Simulation summary

[r2SCAN+rVV10] monoclinic S1 Se3 Sn4 (space group Pm): formation energy from the elements = -0.49 eV atom⁻¹
[PBEsol+D3(BJ)] trigonal Al3 As1 P2 (space group P3m1): hole effective mass (harmonic mean over directions) = 0.314 mₑ
[DFT-LDA] cubic Cr3 In1 N4 (space group Pm-3m) (remark: not the ground state): formation energy from the elements = -0.15 eV atom⁻¹
[PET-OMat-S (machine-learned potential)] tetragonal C3 Si2 Ta1 (space group I-4m2): bulk modulus B = 196 GPa
[DFT (PBE)] tetragonal Co2 Fe1 Ni1 (space group P4/mmm): volume per atom = 11.1 Å3/atom
[DFT (PBEsol)] orthorhombic Ca2RuO4 (dicalcium ruthenate) (space group Cmce), -1.5% uniaxial strain along [010]: density of states N(E) averaged over approximately EF ± 0.4 eV = 0.413 states/eV per atom, spin polarization around the Fermi energy = -6.72 %, largest atomic spin magnetic moment = 0.793 μ_B, E(ε) − E(0) = 1.062 meV per atom, uniaxial stress σ (positive in tension) = -1.750 GPa; vs observed: Ca2RuO4 (Pbca): ordered moment = 1.3 μB (for Ru, by neutron diffraction, on a powder)
[DFT (PBEsol)] orthorhombic Ge4 Si1 (space group Imma), +3% biaxial strain in the (001) plane, other dimensions held: mean NN distance = 2.475 Å, minimum distance from Si to its nearest neighbors = 2.429 Å, distance from Si to its farthest first-shell neighbor = 2.462 Å
[GW (G₀W₀@PBE)] zinc-blende GaAs (space group F-43m): theoretical Eg (direct) = 0.968 eV; vs observed: band gap = 1.4 eV (300 K)
[vdW-DF-cx] cubic Al1 Mn1 Ru1 Ta1 (space group F-43m), -1% biaxial strain in the (001) plane: volume per atom = 13.7 Å3/atom
[DFT (PBE)] monoclinic O8 P1 Ta1 Y2 (space group Cm): volume per atom = 11.8 Å3/atom
[DFT (PBEsol)] rhombohedral Al2 La1 O6 Y1 (space group R32) (remark: doubtful): hole effective mass (harmonic mean over directions) = 1.007 mₑ
[r2SCAN meta-GGA] monoclinic C3 Hf2 V1 (space group C2/m): volume per atom = 11.2 Å3/atom